Simulation summary

Sc2Ru3In (Cmmm); r2SCAN+SOC; calculated band gap 0.00 eV
orthorhombic Hf2Nb2N3 (#44), on the lattice of Hf2W2N3; OFR2; N(E) within ~0.2 eV of E_F 0.385 states/eV per atom
trigonal YSn2N3 (#164); r2SCAN meta-GGA (remark: doubtful); enthalpy of formation -0.20 eV atom⁻¹
monoclinic In2GaP2Bi (#8); GGA-PBEsol; N(E) within ~0.2 eV of E_F 0.069 states/eV per atom; G_VRH 25.40 GPa; Young's modulus (Voigt–Reuss–Hill average) 66.24 GPa; Hill-averaged Poisson ratio 0.304; longitudinal sound velocity v_l (polycrystalline) 3.925 km s⁻¹; transverse wave speed c_T in a polycrystalline solid 2.082 km s⁻¹
triclinic ZnC4H4SeS3 (#1); r2SCAN meta-GGA (remark: doubtful); hole conductivity effective mass (directional harmonic mean) 2.459 m_0
Co4NiPd3Si4 (I-42m); HSE12 (remark: doubtful); cell volume per atom 13.8 Å3/atom
BeHg2Cd2S5 (Imm2); HSE06 hybrid DFT; volumetric mass density 5.728 g/cm3; average nearest-neighbor distance ⟨d_NN⟩ 2.440 angstrom; lattice parameter a 3.959 angstrom; length of lattice vector b 3.963 angstrom; c-axis lattice parameter 29.39 angstrom; average distance from the Be site to its 4 nearest neighbors 2.226 angstrom
tetragonal In5P4As (#119); GFN1-xTB (tight binding) (remark: without LO-TO splitting); highest Γ-point phonon frequency 353 cm^-1
hexagonal NbSiC2 (#186); SCAN; enthalpy of formation 0.06 eV atom⁻¹
trigonal Hf3NbGa2N2 (#156); r2SCAN+SOC; N(E) within ~0.2 eV of E_F 0.418 states/eV per atom
hexagonal CaYS2 (#194); MS2 (remark: doubtful: it includes the strain energy of another functional's geometry); enthalpy of formation -2.20 eV atom⁻¹
rhombohedral Ga5Al2P4As3 (#160); r2SCAN meta-GGA (remark: doubtful); m_e* 0.16 m_0
CsCl-type YCd; r2SCAN+D3(BJ); cell volume per atom 25.6 Å3/atom; vs measured: volume 25.72 Å³/atom (diffraction)
trigonal Hf3WAl2 (#164); GGA-PBEsol; enthalpy of formation -0.28 eV atom⁻¹
rhombohedral Nb2W3Al (#166); GGA-PBEsol; N(E) within ~0.2 eV of E_F 0.514 states/eV per atom; G_VRH 101.1 GPa; Young's modulus (Voigt–Reuss–Hill average) 264.6 GPa; elastic modulus C11 401.2 GPa; elastic modulus C12 209.8 GPa; elastic modulus C13 120.6 GPa
rhombohedral MgZn4S4Te (#160); r2SCAN meta-GGA; m_e* 0.19 m_0
tetragonal CaSn2S3 (#139); r2SCAN meta-GGA; cell volume per atom 24.2 Å3/atom
trigonal NiRe2O8 (#164), +3% biaxial strain in the (0001) plane; LDA+U; net magnetization 0.18 μ_B/atom
Mg2C3 (C2/m), +1.5% biaxial strain in the (100) plane; r2SCAN meta-GGA (remark: without LO-TO splitting); highest Γ-point phonon frequency 1726 cm^-1
monoclinic CsRb2NbSe3Te (#8), +3% uniaxial strain along [010]; PET-OMat-S (machine-learned potential); lowest optical phonon frequency at Γ (imaginary shown as negative) 32.41 cm^-1
YScAlN3 (P3m1), +2% uniaxial strain along [0001], other dimensions held; HSE06 hybrid DFT; calculated lowest direct band-gap energy E_dir 2.574 eV
rhombohedral YNiGe2 (#166); HSE12; lowest optical phonon frequency at Γ (imaginary shown as negative) 143.7 cm^-1
In3BP3Sb (Amm2); GGA-PBEsol; cell volume per atom 23.3 Å3/atom
cubic GaSc2Au (#225); r2SCAN-L; N(E) within ~0.2 eV of E_F 0.730 states/eV per atom
InGa3Al2N6 (Pmm2); PET-OMAD-S (machine-learned potential); enthalpy of formation -0.77 eV atom⁻¹
monoclinic SrIn2I4 (#12), -0.8% biaxial strain in the (010) plane; r2SCAN+rVV10; lattice parameter a 15.12 angstrom; length of lattice vector b 4.769 angstrom; c-axis lattice parameter 10.27 angstrom; volumetric mass density 4.729 g/cm3; average nearest-neighbor distance ⟨d_NN⟩ 3.228 angstrom; shortest I–neighbor distance in the first coordination shell 3.221 angstrom
tetragonal Ag4RhNi (#97); optB86b-vdW; enthalpy of formation 0.30 eV atom⁻¹
TaNiB4 (Cmmm); TM; N(E) within ~0.4 eV of E_F 0.348 states/eV per atom
Pt2PdCu3 (P4/mmm); r2SCAN meta-GGA; ρ_0 × λ (∥ c) 11.18 10⁻¹⁶ Ω m²
rhombohedral BaMgPdCd (#160); HSE06 hybrid DFT; lowest optical phonon frequency at Γ (imaginary shown as negative) 57.99 cm^-1
tetragonal BeGeSb2 (#122); AM05; cell volume per atom 25.2 Å3/atom
tetragonal Be2CdHgSe4 (#82); GGA-PBEsol; m_e* 0.14 m_0